Computed values

β-Ti by DFT-LDA => volume 16 Å³/atom; vs experiment: volume = 17.68 Å³/atom (298 K, diffraction)
Nb₆As₅P (C2), (001)-plane biaxial strain: +3% by PET-OMAD-S (machine-learned potential) => volume 18 Å³/atom
AlIn₂ScO₆ (R3) by DFT (PBEsol) => volume 11 Å³/atom
Nb₂Ti₂CN₃ (Pmmm) by PET-OMAD-S (machine-learned potential) => volume 10 Å³/atom